With DFT-PBEsol, we obtain for B31 NiSi (remark: doubtful: it includes the strain energy of another functional's geometry) a formation energy from the elements of -0.6 eV/atom. In the lab, NiSi (Pnma) shows a formation enthalpy of -86.3 kJ/mol.